In the lab, In0.25Ga0.75N (alloy, P63mc) shows a band gap of 2.55 eV (film, 105 nm, 295 K, optical transmission). According to HSE06, ordered In0.25Ga0.75N in No. 38 (+1% (001) biaxial strain) has a theoretical VBM–CBM gap of 1.94 eV. According to PBE0, Sr2H4SeS3 in No. 8 has a theoretical minimum vertical band gap of 5.210 eV. As measured, TaTe4 (P4/mcc) has a = 6.51, c = 6.81 Å (powder X-ray diffraction). According to r²SCAN, TaTe4 (tantalum tetratelluride) in No. 124 has a lattice parameter along the a axis of 6.625 Å, a c of 6.924 Å, a ρ of 7.555 g/cm³ and a ⟨dNN⟩ of 2.892 Å. According to HSE06, HfZrCo2Zn in No. 44 (+2.25% [010] uniaxial strain, lateral dimensions fixed) has a DOS near EF (about ±0.2 eV) of 0.537 states/eV per atom, a strain energy of 6.384 meV/atom and an axial stress under uniaxial loading (tensile positive) of 5.773 GPa.